{"compound": "C16H13NO5S2Se", "space_group": "#4", "method": "HSE", "calculated lowest direct bandgap [eV]": 3.80, "calculated electronic band gap Eg with SOC included [eV]": 3.72}
{"compound": "Pd3CuTe", "space_group": "#11", "method": "r²SCAN", "lightness (L*)": 78, "colour parameter a*": 1, "CIELAB yellow-blue coordinate b*": 4, "chroma (C*ab)": 4}
{"compound": "Y2Rh5AgGe2", "space_group": "#127", "method": "r²SCAN", "first-neighbor distance r(Rh–Ge) [angstrom]": 2.45, "first-neighbor distance r(Y–Ge) [angstrom]": 2.77, "first-neighbor distance r(Rh–Ag) [angstrom]": 2.80}
{"compound": "NbRh2Cu", "space_group": "#123", "method": "r²SCAN", "ε″ (interband, 3 eV)": 29, "ε″ (interband, 5 eV)": 9.1}
{"compound": "C12H18N4NiO3", "space_group": "#2", "method": "r²SCAN+rVV10", "hole effective mass mh* at 13° to the [011] axis [m_e]": 48}
{"compound": "wurtzite CdS", "space_group": "P63mc", "method": "r²SCAN+rVV10", "elastic shear modulus [GPa]": 15.8, "E [GPa]": 43.8, "Poisson's ratio ν": 0.38, "crystal density [g/cm3]": 4.79, "hydrostatic bulk modulus [GPa]": 62.9, "universal anisotropic index": 0.18, "experiment": "shear modulus 15 GPa, Young's modulus 42 GPa, Poisson's ratio 0.364 (isotropic average of measured elastic constants), density 4.82 g/cm³ (greenockite, hexagonal), bulk modulus 59 GPa"}
{"compound": "BaMgAg", "space_group": "#62", "method": "r²SCAN", "average Bader volume of Ba [Å³]": 31.5, "average Bader volume of Mg [Å³]": 16.4, "average Bader volume of Ag [Å³]": 44.9}
{"compound": "Zr6PdSn2", "space_group": "#189", "method": "r²SCAN", "ε1 at 633 nm": -0.35, "Im(ε) at 633 nm": 19}
{"compound": "Ca4Pd2Al3", "space_group": "#12", "method": "r²SCAN", "resistivity × MFP, worst axis [×10⁻¹⁶ Ω m²]": 29.6}
{"compound": "Ti8FeCo2", "space_group": "#12", "method": "r²SCAN", "avg. Bader charge (Ti) [e]": 0.88, "avg. Bader charge (Fe) [e]": -2.54, "avg. Bader charge (Co) [e]": -2.24}
{"compound": "Ca2CuO3", "space_group": "Immm", "method": "r²SCAN", "highest spin moment in any atom-centred sphere [μB]": 0.48, "experiment": "ordered moment 0.09 μB (quasi one-dimensional corner-sharing Cu-O chain structure, single crystal, for Cu, zero-field muon spin relaxation)"}
{"compound": "LaBiMn2O6", "space_group": "#26", "method": "r²SCAN+U", "saturation magnetization [T]": 0.76}
{"compound": "NaLiSnSe2", "space_group": "#12", "method": "r²SCAN+rVV10", "in-plane me* [m_e]": 0.21, "n-type DOS effective mass [m_e]": 0.27, "conduction band effective density of states Nc at 300 K [cm^-3]": 3.5e+18, "splitting between the lowest and second-lowest conduction bands [eV]": 0.60, "hole effective mass [m_e]": 1.9, "intralayer hole effective mass [m_e]": 2.1}
{"compound": "Ca8ZnGa2", "space_group": "#12", "method": "r²SCAN", "avg. Bader charge (Ca) [e]": 1.17, "avg. Bader charge (Zn) [e]": -3.20, "avg. Bader charge (Ga) [e]": -3.07}
{"compound": "GdSF", "space_group": "P4/nmm", "method": "r²SCAN", "average Bader volume of Gd [Å³]": 14.8, "average Bader volume of S [Å³]": 24.1, "average Bader volume of F [Å³]": 11.5}
{"compound": "KLiPa2S5", "space_group": "#140", "method": "r²SCAN", "electron effective mass m* [m_e]": 7.70}
{"compound": "Ni6Ge2As", "space_group": "#189", "method": "r²SCAN", "formation energy from the elements [eV/atom]": -0.25}
{"compound": "Ta6MoPt", "space_group": "#139", "method": "r²SCAN", "avg. Bader charge (Ta) [e]": 0.37, "avg. Bader charge (Mo) [e]": -0.44, "avg. Bader charge (Pt) [e]": -1.81}
{"compound": "Y2IrP", "space_group": "Amm2", "method": "r²SCAN", "average interband ε₂ between 800 and 2500 nm": 25}
{"compound": "Y2Pd4ZnGa3", "space_group": "#115", "method": "r²SCAN", "ε″ (interband, 3 eV)": 6.4, "ε″ (interband, 5 eV)": 6.8}
{"compound": "LaCo2SnSb", "space_group": "#129", "method": "r²SCAN", "remark": "metallic, and in good metals electrons carry most of the heat", "bulk/shear modulus ratio": 2.36, "vl [km s⁻¹]": 4.41, "transverse speed of sound [km s⁻¹]": 2.30, "Debye-averaged speed of sound [km s⁻¹]": 2.57, "θ_Debye [K]": 282, "minimum lattice thermal conductivity κ_min [W/(m K)]": 0.68}
{"compound": "LiAu5", "space_group": "#65", "method": "r²SCAN", "ε″ (interband, 0.5 eV)": 90, "ε″ (interband, 0.75 eV)": 47, "ε″ (interband, 1 eV)": 27, "ε″ (interband, 1.25 eV)": 18, "ε″ (interband, 1.5 eV)": 13, "ε″ (interband, 2 eV)": 6.2}
{"compound": "K3GeTe3", "space_group": "C2/c", "method": "r²SCAN+rVV10", "C46 [GPa]": 1.7}
{"compound": "Zn8Ga", "space_group": "#139", "method": "r²SCAN", "density of states at the Fermi energy [per eV per atom]": 0.27}
{"compound": "Y2NiPt3Al4", "space_group": "#115", "method": "r²SCAN", "principal component of the electric field gradient at the yttrium site [×10²¹ V/m²]": 4.43, "quadrupole asymmetry parameter for yttrium": 0.06, "principal component of the electric field gradient at the nickel site [×10²¹ V/m²]": -2.55, "quadrupole asymmetry parameter for nickel": 0.00, "magnitude of CQ(Ni) [MHz]": 9.98, "highest nuclear quadrupole resonance frequency of nickel [MHz]": 4.99}
{"compound": "Ti2Nb2Mo3", "space_group": "#12", "method": "r²SCAN", "width of the photon-energy range with hyperbolic dispersion [eV]": 0.00, "average interband ε₂ between 800 and 2500 nm": 60}
{"compound": "MAX-phase Ti2AlN", "method": "r²SCAN", "3d-projected local density of states at the Fermi level per eV per titanium atom": 0.78, "3p-projected local density of states at the Fermi level per eV per aluminum atom": 0.14, "2p-projected local density of states at the Fermi level per eV per nitrogen atom": 0.042}
{"compound": "IrPd3Zn4", "space_group": "#123", "method": "r²SCAN", "DOS at EF with SOC [per eV per atom]": 0.24}
{"compound": "SrSO3 (strontium sulphite)", "space_group": "#11", "method": "r²SCAN", "n-type DOS effective mass [m_e]": 1.8, "conduction band effective density of states Nc at 300 K [cm^-3]": 5.8e+19, "splitting between the lowest and second-lowest conduction bands [eV]": 0.05, "hole effective mass [m_e]": 2.8, "hole density-of-states effective mass [m_e]": 4.5, "Nv at 300 K [cm^-3]": 2.4e+20}
{"compound": "Y4PtGa3", "space_group": "#25", "method": "r²SCAN", "C44 [GPa]": 47.1, "C55 [GPa]": 30.3, "C66 [GPa]": 66.8}
{"compound": "Ba2GeSe4", "space_group": "#40", "method": "r²SCAN+rVV10 shifted to the HSE06 gap", "long-wavelength limit of the optical refractive index n∞": 2.34, "electronic contribution to the dielectric constant": 5.46, "real refractive index (589 nm)": 2.49, "zero-frequency electronic birefringence Δn(0)": 0.071, "birefringence value (Δn) at λ = 589 nm": 0.087, "Abbe number (νd)": 11}
{"compound": "HfZr2NbZn8", "space_group": "#160", "method": "r²SCAN", "bulk modulus [GPa]": 125}